First-principles data

AlLuO6ScY in No. 146 / mBJ (remark: doubtful) / harmonic mean of the directional hole effective masses: 2.829 m_0
La2ScAlO6 in C2/m / r²SCAN / volume: 12.1 Å3/atom
Al2BaO6Ti in No. 123 / SCAN / formation enthalpy: -2.91 eV atom⁻¹
Pt6Si6Ti in No. 191, at 10 gigapascals / SCAN / total magnetic moment per atom: 0.06 μB per atom
Co4MnNi3 in No. 115, under uniaxial strain of -1% in the [001] direction / MEAM (force field) / volume: 11.1 Å3/atom
diamond (C), biaxially strained by +2% in the (001) plane / PBEsol / volume: 5.8 Å3/atom [lab value: unstrained C (Fd-3m): volume = 5.67 Å³/atom (diffraction)]
CO8Si3 in No. 5, biaxially strained by +0.75% in the (001) plane / PBE0@PBE / calculated Eg: 8.61 eV
Bi2Cs3 in No. 15, under uniaxial strain of +0.5% in the [100] direction / PBEsol / length of lattice vector a: 9.962 Å / b-axis length: 10.32 Å / c-axis lattice parameter: 10.01 Å / ρ: 5.457 g/cm^3 / ⟨dNN⟩: 3.501 Å / d_min(Bi–first shell): 2.940 Å [lab value: Bi2Cs3 (C2/c): a = 10.078, b = 10.321, c = 10.145 Å (on the paper's own axes)]
N2SZr2 in No. 194, under uniaxial strain of +3% in the [1-100] direction / HSE06@PBE / calculated Eg: 1.66 eV [lab value: N2SZr2 (P63/mmc): optical gap = 2.9 eV (film, nanostructure, 99 nm, ellipsometry)]
Mo3SSe5, atomically thin sheet, strained +0.75% along both in-plane axes / PBE (remark: doubtful) / ionization energy: 5.56 eV
vacancy-ordered double perovskite Cl6Cs2Te, -1.5% strain along the [110] axis, no transverse cell relaxation / PBEsol / lowest zone-centre optic mode frequency (negative when imaginary): 43.52 cm⁻¹ / ε∞ (isotropic average): 3.442 / n∞ (orientational average): 1.855
NZr in No. 194 / PBE (remark: doubtful) / mean carrier speed at the Fermi energy: 4.613 10⁵ m/s